Simulation summary

Crystal & Space group & Case & Functional & Remark & Result & lab value \\
\hline
Ni5Cu3Al4 & P3m1 & at 5 GPa & DFT (PBEsol) & - & V/N 11.2 Å³/atom & - \\
K2VNbO6 & Fm-3m & - & MACE-MPA-0 (machine-learned potential) & - & incompressibility 168 GPa & - \\
monoclinic tungsten(VI) oxide & #14 & +1.6% [001] uniaxial strain & SevenNet-0 (machine-learned potential) & doubtful & strain energy 1.163 meV/atom; tension-positive uniaxial stress 1.883 GPa & - \\
wurtzite gallium(III) arsenide & #186 & - & DFT (PBEsol) & - & calculated energy band gap 0.43 eV & GaAs (F-43m): band gap 1.37 eV (surface-barrier photoresponse) \\
cubic C4 Sn3 Zr1 & #215 & +0.5% [001] uniaxial strain & DFT (PBEsol) & - & density 6.393 g cm⁻³; mean NN distance 2.183 Å; d$_{min}$(C–first shell) 2.180 Å; maximum first-shell C–neighbour separation r$_{max}$ 2.189 Å; average lateral strain -0.179 % & - \\
Sr2Hg4CdIn & R-3m & - & vdW-DF-cx & - & V/N 24.8 Å³/atom & - \\
rhombohedral Lu1 O3 Y1 & #155 & -1% (11-20) biaxial strain & DFT (PBE) & - & out-of-plane strain normal to (11-20) 0.823 % & - \\
monoclinic ordered MoSe$_{0.25}$S$_{1.75}$ & #8 & - & PBE+D3(BJ) & - & calculated lowest direct bandgap 1.386 eV & - \\